Computed values

| Formula | Symmetry | Theory | Calculated band gap [eV] | experiment |
|---|---|---|---|---|
| Ba4CuScHf2O9Te | No. 129 | r²SCAN | 1.43 | - |
| InBr | No. 63 | HSE06 | 1.21 | band gap = 2.13 eV (an indirect exciton gap, at 2 K, by wavelength-modulated absorption, on a single crystal) |
| Ba2MgH6 | No. 166 | HSE06 | 3.90 | - |
| LaLuTeO6 | P212121 | r²SCAN | 3.89 | - |
| B2AsP | No. 115 | HSE06 | 1.80 | - |
| K2MgAuAs | No. 194 | HSE06 | 1.29 | - |
| FeCo7Cu2Te2 | No. 164 | r²SCAN | 0.00 | - |
| RbNaCu2Te2 | No. 164 | HSE06 with spin-orbit coupling | 1.36 | - |